DFT results

With GGA-PBEsol, we obtain for BaPbZr₂O₆ (space group #25) (+1% [010] uniaxial strain, lateral dimensions fixed) a total energy per atom referenced to zero strain of 1.132 meV per atom and a σ (uniaxial, tension positive) of 2.587 GPa.
Calculations on TaNbW₂S₈ (space group #1) ((100)-plane biaxial strain: -3%) with GFN1-xTB (tight binding) (remark: doubtful: the average over energy may be far from the value at the Fermi level itself, and can even change the other way) yield a density of states within about 0.4 eV of the Fermi energy of 0.567 states/eV per atom.
Calculations on Ga3AlP4 (space group Cm) with GGA-PBEsol yield a directionally averaged hole effective mass (harmonic mean) of 0.237 m₀.
With optB88-vdW, we obtain for K₂BiCPO₇ (space group #11) an electron effective mass of 1.06 m₀.
Calculations on TaNbC (space group #156) (uniaxial [11̄00] strain of +1%) with PET-OMAD-S (machine-learned potential) yield a total energy per atom referenced to zero strain of 1.259 meV per atom and a σ (uniaxial, tension positive) of 2.861 GPa.
Calculations on Lu₂ScAlO₆ (space group #123) with HSE06 hybrid DFT yield a calculated lowest direct bandgap of 4.315 eV.
Calculations on a freestanding sheet of NbOBrI (biaxially strained in plane by -1.5%) with HSE06@PBE yield a calculated bandgap energy of 1.72 eV.
Calculations on ZrS₂ (zirconium disulfide) (space group #225) with GGA-PBEsol (remark: without LO-TO splitting) yield a top zone-centre optical mode of 262 cm^-1. When ZrS2 (1T trigonal (phase I), P-3m1) is measured, the highest zone-centre phonon is 332.7 cm⁻¹ (powder, Raman scattering).
With GGA-PBEsol, we obtain for a sheet of HfSe2 an average nearest-neighbour interatomic distance of 2.659 Å, a height difference Δz between the highest and lowest atoms of 3.146 Å, a unit cell dimension a of 3.713 Å and an average distance from the Se site to its 3 nearest neighbors of 2.659 Å.
With GGA-PBEsol, we obtain for In3Cu5O4 (space group C2/m) (remark: doubtful: the average over energy may be far from the value at the Fermi level itself, and can even change the other way) a density of states within about 0.4 eV of the Fermi energy of 0.179 states/eV per atom.
With GGA-PBEsol, we obtain for Zr2Ti3N5 (space group R-3m) (at 6 GPa) a density of states within about 0.2 eV of the Fermi energy of 0.380 states/eV per atom.
With GGA-PBE, we obtain for ordered Ge₁.₅Si₁.₅N₄ (space group #44) (+2.25% [100] uniaxial strain, lateral dimensions fixed) an electron effective mass of 0.38 m₀.
Calculations on ilmenite-type zinc metastannate (space group #148) with r2SCAN meta-GGA (remark: doubtful: it includes the strain energy of another functional's geometry) yield an E_form of -1.77 eV atom⁻¹.
With MACE-MPA-0 (machine-learned potential), we obtain for Cu₂FeSnSe₄ (CFTSe) (space group #42) ((100)-plane biaxial strain: -2.4%) a volume per atom of 23.0 A^3/atom.
Calculations on Pb₃ZrTi₂O₉ (space group #99) ((001)-plane biaxial strain: +1.5%) with GGA-PBE yield a unit cell dimension a of 3.981 Å, a cell parameter along the c axis of 13.35 Å, a D_calc of 7.479 g/cm3, an average nearest-neighbour interatomic distance of 2.048 Å, a shortest Zr–neighbor distance in the first coordination shell of 1.944 Å and a longest Zr bond length in the first coordination shell of 2.076 Å.
With GGA-PBEsol, we obtain for Cu₃Se₂Te (space group #156) ((0001)-plane biaxial strain: -1%) a volume per atom of 20.1 A^3/atom.
With GGA-PBE, we obtain for Pb₂Hg₃SeTe₄ (space group #44) a calculated lowest direct bandgap of 0.646 eV.
Calculations on NbSTe (space group P-6m2) with GGA-PBE yield a density of states within about 0.2 eV of the Fermi energy of 1.126 states/eV per atom.
With PBE+D3(BJ), we obtain for LaLuAl₂O₆ (space group #164) a directionally averaged hole effective mass (harmonic mean) of 1.964 m₀.
With GGA-PBE, we obtain for TaCrMoC3 (space group P3m1) a unit cell dimension a of 3.093 Å, a cell parameter along the c axis of 7.347 Å, a D_calc of 9.953 g/cm3, an average nearest-neighbour interatomic distance of 2.146 Å, a shortest Mo–neighbor distance in the first coordination shell of 2.186 Å and a longest Mo bond length in the first coordination shell of 2.192 Å.
Calculations on AuCu3-type LaPd₃ ((001)-plane biaxial strain: -3%) with GGA-PBE yield an average electron speed at the Fermi level of 7.067 10⁵ m/s, a total energy per atom referenced to zero strain of 19.87 meV per atom and a direction-averaged in-plane stress σip (positive for tension) of -5.884 GPa.
With GGA-PBE, we obtain for Sr3Zr3In2N2 (space group P-4m2) a density of states within about 0.2 eV of the Fermi energy of 0.571 states/eV per atom.
Calculations on orthorhombic indium monosulfide (under 3 GPa) with GGA-PBEsol yield a unit cell dimension a of 4.046 Å, a b of 10.75 Å, a cell parameter along the c axis of 3.910 Å, a D_calc of 5.735 g/cm3, an average nearest-neighbour interatomic distance of 2.504 Å and a shortest In–neighbor distance in the first coordination shell of 2.504 Å. Experiment gives InS (orthorhombic, Pnnm) a = 4.451, b = 10.65, c = 3.946 Å (single crystal, 275 K, single-crystal X-ray diffraction, on the paper's own axes). Experiment gives InS (orthorhombic, Pnnm) at ambient pressure a density of 5.2 g/cm³ (298 K).
Calculations on W₃Ti (space group #65) (at the lattice parameters of W₃Mo) with GGA-PBEsol yield a density of states within about 0.2 eV of the Fermi energy of 0.768 states/eV per atom, an average electron speed at the Fermi level of 4.712 10⁵ m/s, an orientationally averaged unscreened plasma frequency of 6.555 eV and a direction-averaged resistivity scaling figure of merit (ρ0λ) of 7.516 10⁻¹⁶ Ω m².